First-principles data

ordered RuGe₀.₅Si₀.₅ (P4/mmm), (110)-plane biaxial strain: +2% by revTPSS → density of states within about 0.2 eV of the Fermi energy 0.171 states/eV per atom, average Fermi velocity 7.479 10⁵ m/s
tungstenite (WS₂) (P6₃/mmc) by rev-vdW-DF2 → bulk modulus B 60 GPa; vs measured: bulk modulus 61 GPa
SnWO₅ (Pmn2₁), uniaxially strained by +0.8% along [001] by PBE → electron effective mass 0.72 m_0
MnFe₂Nb₂O₈ (C2/c) by PBE+U → calculated band gap on the k-point mesh, which may exceed the true gap (0 if below 0.1 eV) 2.29 eV
Pb₃HfNb₂O₉ (Cmmm) by PBE → density of states within about 0.4 eV of the Fermi energy 0.318 states/eV per atom
HfS2 (P21/c) by PBEsol → average S-site bond length (first coordination sphere) 2.580 Å
ordered Ge₁.₅Si₁.₅N₄ (C2), (001)-plane biaxial strain: +3% by HSE06@PBE → calculated Eg (direct) 3.962 eV
CaFe₂B₂O₇ (R3̄c) by PBE+U → maximum atom-resolved spin moment 4.210 μ_B
CoCuAl (I4mm) by PBEsol → basal-plane resistivity scaling figure of merit (ρ0λ) 12.31 10⁻¹⁶ Ω m², product of resistivity and electron mean free path along the c direction 11.06 10⁻¹⁶ Ω m², Poisson's ratio νH in the Hill approximation 0.300, longitudinal wave velocity of the polycrystalline aggregate 6.258 km s⁻¹, speed of sound (shear waves, polycrystal) 3.345 km s⁻¹, θD^el 492.4 K
Pt₃PdSiGe₃ (Pm) by PBEsol → average distance from the Pd site to its 10 nearest neighbors 2.727 Å
ordered MoS₁.₅Se₀.₅ (P3m1), uniaxial strain ∥ [112̄0]: +1%, transverse dimensions constant by PBE+D3(BJ) → strain energy 1.057 meV per atom, uniaxial stress (+ tensile, − compressive) 2.115 GPa
InAlPSb (Pmm2) by PBE+D2 → calculated band gap 0.3 eV
WVS₄, 2D slab, +1.6% in-plane biaxial strain by PBEsol → lowest ω_opt(Γ) (< 0 if imaginary) 144.4 cm^-1
InGa2AsSb2 (I-4m2) by r2SCAN → volume per atom 29 Å³/atom
MgB₂SnO₆ (R3̄) by LDA → calculated band gap 3.5 eV
rock-salt AgCl (Fm-3m) by r2SCAN → volume per atom 21 Å³/atom; vs measured: volume 21.33 Å³/atom (diffraction)